DFT results

Measurements on TiSe (Pnma) find a volume of 17.56 Å³/atom (diffraction). Within DFT-PBEsol, TiSe (Pnma) is found to have a volume of 16.8 Å³ per atom.

Within DFT-PBEsol, CsAgBr2 (R-3m) is found to have a formation energy of -1.08 eV per atom.

SrSbPO6 (P312) was studied in DFT-r2SCAN (remark: doubtful), where its hole mass (harmonic mean over directions) equals 5.114 m_e.

LiFeCl4 (I-4) was studied in DFT-r2SCAN (remark: without LO-TO splitting), where its highest zone-center phonon frequency equals 371 cm⁻¹.

WC-type ZrS was studied in DFT (LDA), where its lowest optical phonon at the zone centre (negative if imaginary) equals 322.0 cm⁻¹.

Within HISS, Sc2YAl2N5 (R3m) (-1.5% biaxial strain in the (0001) plane) is found to have a volume of 10.3 Å³ per atom.

Within SevenNet-l3i5 (machine-learned potential), Hf2Mn3Fe (R-3m) is found to have a bulk modulus of 154 GPa.

Within DFT-r2SCAN, ScNi2Zn (Immm) is found to have a highest zone-centre vibration of the computed cell of 271.0 cm⁻¹.